SCAN gives Hg3Se2Br2 in C2/m, monoclinic a mean atomic volume of 29.9 Å3/atom. Experimentally, Hg3Se2Br2 (C2/m) has a volume of 28.79 Å³/atom (diffraction).